First-principles data

optB88-vdW predicts that alpha-diplatinum silicide (+1.8% shear strain between [110] and [001]) has a lowest optical phonon at the zone centre (negative if imaginary) of 120.1 cm⁻¹.

DFT-HSE06 predicts that NaGeSb in P63mc, no. 186 (-1% biaxial strain in the (0001) plane) has a theoretical band gap of 0.60 eV.

DFT-HSE06 gives NbNiIrPt in Pmmm, no. 47 a density of states within about 0.2 eV of the Fermi level of 0.246 states/eV per atom, a mean Fermi velocity of 4.690 10⁵ m/s, a shear modulus (Hill average) of 140.4 GPa, a Young's modulus (Hill average) of 361.9 GPa, a Poisson's ratio (Hill average) of 0.288 and a longitudinal speed of sound in a polycrystal of 5.458 km/s.

PBEsol+D3(BJ)-ATM+SOC gives ordered Al0.25Ga0.75P0.5As0.25Sb0.25 in Pmm2, no. 25 a highest zone-centre vibration of the computed cell of 411.6 cm⁻¹ and an energy of mixing from Ga4P2AsSb and Al4P2AsSb in the Pmm2 structure of -5.971 meV/atom.

DFT-r2SCAN predicts that W3IrPt2 in P4/mmm has a density of 20.70 g/cm³, a mean distance to the nearest neighbour of 2.734 Å, a lattice constant a of 2.734 Å, a lattice constant c of 12.17 Å and a mean distance from the W site to its 12 nearest neighbours of 2.780 Å.

MACE-MPA-0 (machine-learned potential) predicts that LaPt2Cu2 in P4/mmm, no. 123 (remark: without LO-TO splitting) has a top optical phonon of 221 cm⁻¹.

DFT-HSE06 gives KRbMg3GeP4 in P2, no. 3 (-1.2% uniaxial strain along [001]) a volume of 25.3 Å³ per atom.

DFT-r2SCAN gives FrRbK2OCl2 in I4mm, no. 107 an energy of formation of -1.75 eV per atom.

DFT-PBEsol predicts that TaWGeSi3 in P4mm, no. 99 has an elastic constant C33 of 456.6 GPa, an elastic constant C44 of 201.1 GPa, a Poisson's ratio (Hill average) of 0.175, a longitudinal speed of sound in a polycrystal of 6.473 km/s, a transverse speed of sound in a polycrystal of 4.062 km/s and an elastic Debye temperature of 549.4 K.

DFT-r2SCAN predicts that Cs2H2S in C2/c, no. 15 (remark: without LO-TO splitting) has a top optical phonon of 4297 cm⁻¹.

DFT-r2SCAN gives LuTlSSe in P-6m2, no. 187 a density of 7.700 g/cm³, a mean distance to the nearest neighbour of 2.873 Å, a lattice constant a of 3.992 Å, a lattice constant c of 15.32 Å and a mean distance from the Lu site to its 6 nearest neighbours of 2.757 Å.

DFT-PBEsol predicts that cobalt monoboride in P63/mmc, no. 194 has a density of states within about 0.2 eV of the Fermi level of 0.194 states/eV per atom, a mean Fermi velocity of 5.384 10⁵ m/s, a Drude plasma energy (mean over directions) of 4.349 eV, a Drude plasma energy (in the basal plane) of 4.132 eV, a Drude plasma energy (along c) of 4.755 eV and a resistivity times mean free path, ρλ (mean over directions) of 14.43 10⁻¹⁶ Ω m².

WC predicts that FePt2Ni in P4/mmm, no. 123 has a net moment of 1.16 μB per atom.

DFT-r2SCAN predicts that YAgSSe in Cmm2, no. 35 has a density of 5.509 g/cm³, a mean distance to the nearest neighbour of 2.681 Å, a lattice constant a of 9.186 Å, a lattice constant b of 9.683 Å, a lattice constant c of 4.172 Å and a shortest distance from Ag to another atom of 2.636 Å.

DFT-r2SCAN predicts that ordered Cd0.2Mg0.8S0.8Se0.2 in I-4m2, no. 119 (-4.5% biaxial strain in the (110) plane) has a volume of 23.0 Å³ per atom.

DFT-PBEsol predicts that palladium diselenide in P21/c, no. 14 (at 1 GPa) (remark: doubtful: the cell's symmetry or starting geometry may have kept it from a lower structure) has a volume of 20.2 Å³ per atom. Experimentally, PdSe2 (Pbca) at ambient pressure has a volume of 21.20 Å³/atom (diffraction).